First-principles data

formula & space group & case & functional & average volume per atom [Å³ per atom] & lab value \\
\hline
ScAgSe$_2$ & P3m1 & - & DFT (r2SCAN) & 23.9 & - \\
AlFe$_3$Ta$_2$ & P4/mmm & - & DFT (r2SCAN) & 13.4 & - \\
Nb2V2Pt & Pm & Pm order with 55% unlike pairs & DFT (r2SCAN) & 15.6 & - \\
sinoite (Si$_2$N$_2$O) & - & - & PBEsol+U & 11.8 & volume 11.76 Å³/atom (diffraction) \\
CuCoRuTi$_3$ & I4/mmm & I4/mmm order with 100% unlike pairs & DFT-PBEsol & 13.6 & - \\
ScYCS & P6$_3$mc & - & r2SCAN+rVV10+SOC & 17.1 & - \\
Sn$_3$Zr$_2$Se$_{10}$ & C2/m & +1.6% uniaxial strain along [010] & r2SCAN+D3(BJ) & 26.4 & - \\
CoMoNb & Cm & at 5 GPa & DFT-PBEsol & 14.1 & - \\